Calculated properties

Ba4Nb2O9 (space group No. 150) / r2SCAN meta-GGA / volume: 17.3 Å³ per atom
Hf2FeCo (space group Fm-3m) / r2SCAN meta-GGA / volume: 15.7 Å³ per atom
Mg6B2N (space group No. 187) / DFT (PBEsol) / volume: 15.5 Å³ per atom
AgPbZrVO6 (space group No. 160) / r2SCAN meta-GGA / volume: 12.8 Å³ per atom
MgVN2 (space group No. 166) / DFT (PBEsol) / volume: 9.0 Å³ per atom
Sn(NH3)BrCl (space group No. 8) / rev-vdW-DF2 / volume: 18.1 Å³ per atom
Cr3Al2Ge4 (space group No. 43) / r2SCAN meta-GGA / volume: 14.5 Å³ per atom
Rb3BaBi4O12 (space group No. 123) / r2SCAN+rVV10 / volume: 15.2 Å³ per atom
MnAlGe (space group I4mm), no spin / r2SCAN meta-GGA / volume: 12.8 Å³ per atom [experimental value: MnAlGe (P4/nmm): volume = 15.15 Å³/atom (diffraction)]
Y2ThRu6 (space group No. 166) / r2SCAN meta-GGA / volume: 18.0 Å³ per atom
gallium orthovanadate (GaVO4) (space group No. 13) / r2SCANh / volume: 9.5 Å³ per atom
Li2PbSnBi5Sb (space group No. 160) / r2SCAN+rVV10 / volume: 30.8 Å³ per atom